Simulation summary

Calculations on sodium copper carbide (NaCuC2) (P4/mmm) (+2% biaxial strain in the (110) plane, other dimensions held) with r²SCAN+D4 (remark: without LO-TO splitting) yield a highest-frequency Γ mode without LO–TO splitting of 1946 1/cm. Calculations on silver gallium telluride (AgGaTe2) (I-42d) (-1.5% biaxial strain in the (110) plane) with PET-OMat-S (machine-learned potential) yield an energy relative to the unstrained structure of 3.019 meV atom⁻¹ and a direction-averaged in-plane stress σ_ip (positive for tension) of -0.993 GPa. Calculations on magnesium titanium nitride (MgTiN2) (R-3m) (+2% biaxial strain in the (0001) plane) with PET-OMAD-S (machine-learned potential) yield an energy relative to the unstrained structure of 12.21 meV atom⁻¹ and a direction-averaged in-plane stress σ_ip (positive for tension) of 9.781 GPa. With PBEsol+DMFT, we obtain for B20 RhGe (P213) a largest screened d-shell local moment in the paramagnetic phase of 0.017 μ_B, an instantaneous d-shell moment (maximum over sites) of 1.177 μ_B and a ratio of the quasiparticle effective mass to the band mass of 1.092. With SevenNet-l3i5 (machine-learned potential), we obtain for LuZnNO (Pmma) a K_0 of 123 GPa. With r²SCAN+D3(BJ), we obtain for Sc2O2IBr (C2/m) a largest normal-mode wavenumber at the simulation cell's Brillouin-zone center of 593.6 1/cm. With HSE06 hybrid DFT, we obtain for PbThNa2SeS3 (Pm) a theoretical E_gap of 2.4 eV. With PET-MAD-S 1.6 (machine-learned potential), we obtain for RbPCl6 (C2/m) a lowest q = 0 optical phonon frequency ν_opt (minus sign if imaginary) of 36.49 1/cm. With PET-OMat-S (machine-learned potential), we obtain for gallium aluminum nitride (GaAl3N4) (P3m1) (at 10 GPa) a Tr(κ_L)/3 at room temperature of 169.3 W/mK, a basal-plane (⊥ c) lattice thermal conductivity at room temperature of 209.8 W/mK, a lattice thermal conductivity in the c direction at room temperature of 88.56 W/mK and an isotropic average of the lattice thermal conductivity tensor at room temperature in the absence of isotopic disorder of 177.6 W/mK. With DFT (PBEsol), we obtain for Ga4AsPSb2 (I-4) (+0.5% uniaxial strain along [100]) a cell volume per atom of 25 Å^3/atom. Calculations on Ge2As2Te5 (P-3m1) with rVV10 yield a ΔH_f of 0.0 eV per atom. Calculations on InGeSbSe4 (R3m) with HLE17 (remark: doubtful: the gap is so narrow that the bands may be crossed or inverted) yield a theoretical min. direct gap of 0.158 eV. With r2SCAN meta-GGA, we obtain for Hf3ZrCN3 (P3m1) a cell volume per atom of 12 Å^3/atom. With r2SCAN meta-GGA, we obtain for Ta4Zr4Si3Ge (Amm2) a cell volume per atom of 18 Å^3/atom. With TASK, we obtain for BiYNa2Te3Se (Pm) (+2% biaxial strain in the (010) plane, other dimensions held) a theoretical min. direct gap of 2.660 eV. With r2SCAN meta-GGA, we obtain for AgLiAt2 (P3m1) a cell volume per atom of 38 Å^3/atom. With SG4, we obtain for the Rh-In compound Rh3In (Pm-3m) a cell volume per atom of 15 Å^3/atom. Calculations on Cd4Ca4SiGe3 (I4mm) with MS0 (remark: doubtful: it includes the strain energy of another functional's geometry) yield a ΔH_f of -0.4 eV per atom. Calculations on ruthenium palladium silicide (RuPdSi2) (Pmc21) with r²SCAN+rVV10 yield a mean density of states in a window of roughly ±0.2 eV centred on E_F of 0.141 states/eV per atom. Experimentally, ZrGeO4 (I41/a) has a bulk modulus of 238 GPa. Calculations on ZrGeO4 (I41/amd) with DFT (PBEsol) yield a K_0 of 205 GPa. With DFT-LDA, we obtain for Ti3Pd2Zn (P4mm) a theoretical E_gap of 0.0 eV. With GAM, we obtain for the Rb-Ba-Bi compound RbBaBi (P63/mmc) a lowest q = 0 optical phonon frequency ν_opt (minus sign if imaginary) of 37.47 1/cm. With SevenNet-l3i5 (machine-learned potential), we obtain for barium palladium zinc silicide (BaPdZn2Si) (I4mm) (+4.5% shear strain between [110] and [001]) (remark: without LO-TO splitting) a highest-frequency Γ mode without LO–TO splitting of 233 1/cm. With DFT (PBEsol), we obtain for CsNa2CuO2 (I4/mmm) a ΔH_f of -1.1 eV per atom. Calculations on Si7C (I-42m) with SCAN yield a theoretical min. direct gap of 0.608 eV. With MACE-MPA-0 (machine-learned potential), we obtain for the Fe-Rh-Cu compound FeRhCu4 (Amm2) a cell volume per atom of 13 Å^3/atom. With Hartree-Fock, we obtain for Hg2Cd2SeS2Te (Pm) (-1% uniaxial strain along [010]) an energy relative to the unstrained structure of 0.584 meV atom⁻¹ and a stress along the uniaxial loading direction (positive for tension) of -0.595 GPa. As measured, unstrained CaMg2N2 (trigonal P-3m1) has a band gap of 3.2 eV (powder, 300 K, diffuse reflectance). With BLYP, we obtain for calcium magnesium nitride (CaMg2N2) (P-3m1) (-0.75% uniaxial strain along [0001]) a theoretical min. direct gap of 2.204 eV. With PET-OMat-S (machine-learned potential), we obtain for Hg2Cd4SSe5 (P3m1) (remark: without LO-TO splitting) a highest-frequency Γ mode without LO–TO splitting of 238 1/cm. With r²SCAN+rVV10, we obtain for V2STe3 (P-3m1) a calculated density of 5.970 g/cm^3, a mean nearest-neighbor separation of 2.594 Å, a lattice parameter a of 3.504 Å, a lattice constant c of 27.03 Å and a mean distance d_avg of the 6 nearest atoms from the V site of 2.623 Å. Calculations on 15R-ZnS (+1.2% uniaxial strain along [11-20]) with Stillinger-Weber (force field) yield an energy relative to the unstrained structure of 0.503 meV atom⁻¹ and a stress along the uniaxial loading direction (positive for tension) of 0.702 GPa. With HISS, we obtain for Ag2P2O7 (C2/m) a theoretical E_gap of 0.6 eV.